Task: estimate the M06-2X result for SnWO5 in #5 (+3% [010] uniaxial strain, lateral dimensions fixed).
Answer: computed lowest direct band-gap energy E_dir 7.237 eV

Task: estimate the r2SCAN result for In2Al3As3Sb2 in #44.
Answer: electron effective mass m* 0.09 m₀

Task: estimate the AM05 result for Hf3FeRh2 in P4/mmm (+2.4% biaxial strain in the (001) plane).
Answer: net magnetization 0.11 Bohr magnetons per atom

Task: estimate the SOGGA result for Li3NbS2Se2 in #35 (biaxial ε∥ = -0.8%, (100) plane) (remark: doubtful).
Answer: hole conductivity effective mass (directional harmonic mean) 1.732 m₀

Task: estimate the PBEsol result for Zr2ZnAl in #47.
Answer: volume per atom 18.3 Å³/atom

Q: What does r2SCAN give for K3MnCl5 in I4/mcm (spins ferromagnetic)?
A: The E_f is -2.03 eV per atom.

Q: What does BEEF-vdW give for BaV3O8 in P21/m (remark: doubtful: it includes the strain energy of another functional's geometry)?
A: The E_f is -2.61 eV per atom.

Task: estimate the rVV10 result for SiS2 in #14 (at the lattice parameters of GeS2).
Answer: lowest zone-centre optic mode frequency (negative when imaginary) 19.14 cm^-1

Q: What does MACE-MPA-0 (machine-learned potential) give for Zr3NO in R-3?
A: The bulk modulus B is 188 GPa.

Task: estimate the LDA result for FeCo2PtN in #123.
Answer: N(E) within ~0.2 eV of EF 0.993 states/eV per atom, near-EF spin polarization -42.92 % and max. atomic spin moment ms 2.352 μB

Task: estimate the r2SCAN+D3(BJ) result for wurtzite ZnS (applied [1-100]–[11-20] shear of +2.4%).
Answer: electron effective mass m* 0.20 m₀
As measured, unstrained ZnS (P63mc) has an electron mass of 0.28 m_e (experimental value quoted from Madelung's 1992 compilation).

Task: estimate the PBEsol result for YZnPb in #194.
Answer: volume per atom 23.3 Å³/atom

Q: What does HSE06 give for Mn4HgO5 in #87 (ferromagnetic (001) planes stacked antiferromagnetically)?
A: The net magnetization is 0.00 Bohr magnetons per atom.

Task: estimate the PBEsol result for CsCd4N2As in P4/mmm.
Answer: reflectance R at λ = 589 nm 36.56 %, refractive index n (λ = 589 nm) 3.533, k (589 nm) 1.315, refractive index n (λ = 193 nm) 1.287 and k (193 nm) 1.646

Task: estimate the HSE06 result for C26H18N4Ni in #36 (pressure: 6 GPa).
Answer: computed band gap 1.76 eV

Task: estimate the LAK result for ScCoCuSn in #216.
Answer: volume per atom 16.0 Å³/atom

Q: What does MS-B86bl give for Sn2Cd2SeTe3 in #166?
A: The computed band gap is 0.00 eV.

Task: estimate the r2SCAN result for Y4BSeS2 in #10.
Answer: N(E) within ~0.4 eV of EF 0.276 states/eV per atom and total energy with respect to the Cmmm-ordered phase 43.13 meV per atom

Q: What does r2SCAN give for Ag4SiGeS6 in #1 (ε_[100] = -1%, uniaxial)?
A: The unit-cell parameter a is 6.464 Å, the b lattice parameter is 6.661 Å, the lattice parameter c is 7.027 Å, the volumetric mass density is 4.647 g/cm^3, the mean nearest-neighbor separation is 2.267 Å and the shortest center-to-vertex distance in the S coordination polyhedron is 2.077 Å.

Q: What does PBEsol give for ZrB2C in #166?
A: The volumetric mass density is 5.261 g/cm^3, the mean nearest-neighbor separation is 1.710 Å, the unit-cell parameter a is 6.425 Å, the lattice parameter c is 9.921 Å and the average Zr-site bond length (first coordination sphere) is 2.578 Å.

Q: What does MACE-MPA-0 (machine-learned potential) give for WAg in #221 (pressure: 3 GPa) (remark: without LO-TO splitting)?
A: The top zone-centre optical mode is 157 cm^-1.

Task: estimate the r2SCAN+SOC result for Y4SnSbS2 in #10 (biaxial ε∥ = -0.8%, (010) plane).
Answer: N(E) within ~0.2 eV of EF 0.284 states/eV per atom

Task: estimate the r2SCAN result for HfZr3O8 in I-42m (+1.5% biaxial strain in the (100) plane).
Answer: computed band gap 4.67 eV

Task: estimate the PBEsol result for Pb2HfSnO6 in #225.
Answer: electron effective mass m* 0.28 m₀